{"compound": "orthorhombic CuGeO3", "space_group": "Pmma", "method": "DFT-PBEsol", "ion-clamped dielectric constant": 6.05, "expt.": "electronic permittivity 3 (along y, axis labelled y in source)"}
{"compound": "YCu2", "space_group": "Imma, no. 74", "method": "DFT-PBE", "volume per atom [Å³ per atom]": 18.1, "expt.": "volume 18.07 Å³/atom (diffraction)"}
{"compound": "InP", "method": "vdW-DF-cx", "frequency of the q = 0 transverse optical mode [1/cm]": 295, "expt.": "zone-centre TO phonon 302.94 cm⁻¹"}
{"compound": "CsGdCdSe3", "space_group": "Cmcm, no. 63", "method": "AM05", "remark": "in its own antiferromagnetic order", "net magnetization [μB/atom]": 0.00}